rhombohedral TaCo [R-3m]; EAM (force field) (remark: doubtful: it relaxed to a cell whose proportions differ from the given one's by over 8%); arithmetic mean of the Voigt and Reuss shear moduli: 51.75 GPa; Young's modulus (Voigt–Reuss–Hill average): 142.4 GPa; Poisson's ratio from the Hill-averaged bulk and shear moduli: 0.376; vL (polycrystal): 4.279 km s⁻¹; speed of sound (shear waves, polycrystal): 1.905 km s⁻¹; Debye temperature ΘD from the average sound velocity: 265.8 K
trigonal Sn3Zn3Se4Te2 [P3m1]; DFT-HSE06 (remark: doubtful: so small a gap may close between the k-points); calculated band gap: 0.02 eV
tetragonal Rb2Sc2Bi2S [I4/mmm]; DFT-HSE06; calculated band gap: 0.00 eV
tetragonal Au4Ge [I4/m]; DFT-PBEsol; heat of formation: 0.02 eV atom⁻¹
C16H10CdN4O2 [P-1]; rVV10; harmonic mean of the directional hole effective masses: 2.476 m_e; arithmetic mean of the Voigt and Reuss shear moduli: 7.15 GPa; Young's modulus (Voigt–Reuss–Hill average): 19.10 GPa; Poisson's ratio from the Hill-averaged bulk and shear moduli: 0.335
lonsdaleite Si; DFT-PBEsol; onset of the high-absorption region (α ≥ 10/μm): 2.361 eV; reflectance at 589 nm: 42.64 %; refractive index at 589 nm: 4.756; extinction coefficient k at 589 nm: 0.177; refractive index at 193 nm: 0.797; extinction coefficient k at 193 nm: 2.695 [lab value: Si (Fd-3m): refractive index = 3.49 (at 1350 nm)]
monoclinic CsLiTeBr4Cl2 [C2], external pressure of 2 GPa; DFT-PBEsol (remark: doubtful: two programs disagree under PBEsol); harmonic mean of the directional hole effective masses: 3.443 m_e
monoclinic K2PbBr4 [C2/m]; DFT-r2SCAN; effective mass of electrons: 0.64 m_e
NiAl7 [I4/mmm]; MACE-MPA-0 (machine-learned potential); arithmetic mean of the Voigt and Reuss shear moduli: 26.08 GPa; Young's modulus (Voigt–Reuss–Hill average): 71.88 GPa; elastic tensor component C11: 144.9 GPa; elastic tensor component C12: 74.69 GPa; elastic tensor component C13: 75.89 GPa; elastic tensor component C33: 142.9 GPa
orthorhombic Si2C3 [Imma], keeping the Ge2C3 lattice; HSE06+D3(BJ); density of states within about 0.2 eV of the Fermi energy: 0.196 states/eV per atom
SnPb2Si13 [P-42m], +2.4% biaxial strain in the (001) plane, other dimensions held; M06-SX; calculated minimum direct energy gap: 0.297 eV
LiZrPdAl [P-43m]; DFT-HSE06; calculated band gap: 0.00 eV
Mo2AuSe4 [Fd-3m], on the lattice of Cr2AuSe4; DFT-r2SCAN; calculated band gap: 0.00 eV
trigonal KCrTeO6 [P312], external pressure of 5 GPa; LAK; net magnetization: 0.11 μB per atom
nevskite (BiSe) [P-3m1]; r2SCAN+D3(BJ); volume: 30.0 Å3/atom [lab value: BiSe (Fm-3m): volume = 26.87 Å³/atom (diffraction)]
rocksalt GaTe [Fm-3m], +1% uniaxial deformation along [110], cell otherwise fixed; DFT (LDA); density of states within about 0.2 eV of the Fermi energy: 0.385 states/eV per atom; mean Fermi speed: 11.81 10⁵ m/s; strain-induced change in total energy: 0.631 meV atom⁻¹; applied uniaxial stress (σ > 0 for tension): 0.846 GPa
hexagonal TiPt2CoGe2 [P-6m2], external pressure of 6 GPa; DFT-PBEsol; density of states within about 0.2 eV of the Fermi energy: 0.925 states/eV per atom; spin polarisation near the Fermi level: -4.87 %; max. atomic spin moment ms: 0.382 μ_B
La4IrSeS2 [P2/m]; PET-OMAD-S (machine-learned potential); volume: 25.8 Å3/atom
orthorhombic Pb3C [Cmme]; rev-vdW-DF2; heat of formation: 0.91 eV atom⁻¹
tetragonal Ag2FeCuP2O8 [P-4]; DFT-r2SCAN; B0: 61 GPa
cubic WMo15 [Pm-3m]; vdW-DF3-opt2; volume: 15.6 Å3/atom
ScIrCoGe [F-43m], at 15 GPa; DFT-r2SCAN; density of states within about 0.2 eV of the Fermi energy: 0.269 states/eV per atom; mean Fermi speed: 5.341 10⁵ m/s; spin polarisation near the Fermi level: 88.73 %; max. atomic spin moment ms: 1.202 μ_B
monoclinic Al2IBr [C2/m], keeping the Ga2IBr lattice; rev-vdW-DF2 (remark: doubtful: the gap is so narrow that the bands may be inverted); harmonic mean of the directional hole effective masses: 0.298 m_e
trigonal Sc4TiMnNi6 [P-3m1]; PET-OMat-S (machine-learned potential); volume: 14.6 Å3/atom